First-principles data

Q: What does MACE-MPA-0 (machine-learned potential) give for ZnPd2V (Fmmm)?
A: The isotropic shear modulus μ (Hill approximation) is 61.41 GPa, the modulus of elasticity (Hill average) is 160.6 GPa, the Poisson's ratio (Hill) is 0.308, the longitudinal wave speed c_L in a polycrystal is 4.851 km/s, the aggregate shear-wave velocity V_S is 2.556 km/s and the elastic Debye temperature θ_D is 348.6 K.

Q: What does AM05 give for SrAl2Si2O8 (P-3)?
A: The calculated electronic band gap is 4.95 eV.

Q: What does BEEF-vdW give for AlMn2B2 MAB phase (+2% equibiaxial strain in (001))?
A: The average volume per atom is 9.4 Å3/atom.
In the lab, unstrained AlMn2B2 (Cmmm) shows a volume of 9.35 Å³/atom (diffraction).

Q: What does r2SCAN give for Mg2CdHgTe4 (I-4)?
A: The frequency of the lowest Γ-point optical mode (negative values denote imaginary frequencies) is 32.83 cm^-1, the average high-frequency dielectric constant is 6.790 and the polarization-averaged long-wavelength refractive index is 2.606.

Q: What does AM05 give for Pt3Mg3Ge (R-3m) (at the lattice parameters of Mg3Rh3Ge)?
A: The DOS near E_F (about ±0.2 eV) is 0.372 states/eV per atom.

Task: estimate the DD-RSH-CAM result for CdZn3Se3Te (P3m1) (on the lattice of MgZn3Se3Te).
Answer: calculated electronic band gap 1.89 eV

Q: What does PBEsol give for Cu2IrFe (P4mm) (remark: not the ground state)?
A: The frequency of the lowest Γ-point optical mode (negative values denote imaginary frequencies) is 120.5 cm^-1.

Task: estimate the r2SCAN+SOC result for La2Se3 (R-3c).
Answer: average volume per atom 33.7 Å3/atom

Q: What does PBEsol give for NaLiAl2Te4 (I-4)?
A: The frequency of the lowest Γ-point optical mode (negative values denote imaginary frequencies) is 37.53 cm^-1, the average high-frequency dielectric constant is 5.993, the polarization-averaged long-wavelength refractive index is 2.448 and the optical birefringence (extraordinary minus ordinary) is 0.029.

Q: What does SevenNet-0 (machine-learned potential) give for MgAuCsTe2 (Cmme)?
A: The average volume per atom is 38.6 Å3/atom.

Task: estimate the HSE06 result for VNbHf2N2 (Pm).
Answer: calculated electronic band gap 0.00 eV

Q: What does PET-OMat-S (machine-learned potential) give for W3Zr2TaC3 (P3m1)?
A: The heat of formation is -0.35 eV/atom.

Task: estimate the r2SCAN result for CaTiO3 (R-3) (on the lattice of CaZrO3).
Answer: static dielectric constant ε_0 27.5
When unstrained CaTiO3 (perovskite) is measured, the static permittivity is 170 (at 50 Hz).

Q: What does r2SCAN give for SnGe2Si5 (Pmm2) (-2.4% equibiaxial strain in (100))?
A: The frequency of the lowest Γ-point optical mode (negative values denote imaginary frequencies) is 71.81 cm^-1.

Task: estimate the PET-OMat-S (machine-learned potential) result for AgCu3Ge2Se2Te4 (P1).
Answer: aggregate shear-wave velocity V_S 1.625 km/s and elastic Debye temperature θ_D 181.9 K

Task: estimate the LDA result for VMo (Cmm2).
Answer: DOS near E_F (about ±0.2 eV) 0.841 states/eV per atom

Task: estimate the optPBE-vdW result for CuPd2Fe (P4/mmm).
Answer: DOS near E_F (about ±0.2 eV) 0.716 states/eV per atom, Fermi-surface average of v_F 4.213 10⁵ m/s, spin polarisation in the vicinity of the Fermi level -57.49 %, isotropic shear modulus μ (Hill approximation) 52.90 GPa, modulus of elasticity (Hill average) 142.2 GPa and elastic constant C11 215.7 GPa

Q: What does vdW-DF3-opt2 give for Pd2RbCs3Te3Se (P1)?
A: The hole conductivity effective mass (directional harmonic mean) is 0.911 m_e and the Cs3RbPd2Te4–Cs3RbPd2Se4 mixing energy (C2 endmembers as reference) is 8.173 meV/atom.

Q: What does PBEsol give for Al6Pt4RhCu (I4/mmm) (remark: without LO-TO splitting)?
A: The ω_max(Γ) is 340 cm^-1.

Q: What does N12 give for Zr2GaC (R3m)?
A: The average volume per atom is 16.4 Å3/atom.

Q: What does r2SCAN give for La4S2TeSeH4 (C2/m)?
A: The static dielectric constant ε_0 is 15.2.

Q: What does r2SCAN give for Hf5Te (C2/m)?
A: The frequency of the lowest Γ-point optical mode (negative values denote imaginary frequencies) is 64.94 cm^-1.

Q: What does r2SCAN give for Rh6AlHf2Sc3 (Immm) (-1.2% equibiaxial strain in (010))?
A: The DOS near E_F (about ±0.4 eV) is 0.573 states/eV per atom, the energy relative to the unstrained structure is 1.422 meV/atom and the average of the two in-plane principal stresses (tension taken as positive) is -0.556 GPa.

Task: estimate the rVV10 result for Pb3CdSSe3 (Imm2) (remark: doubtful).
Answer: CBM effective mass 0.22 m_e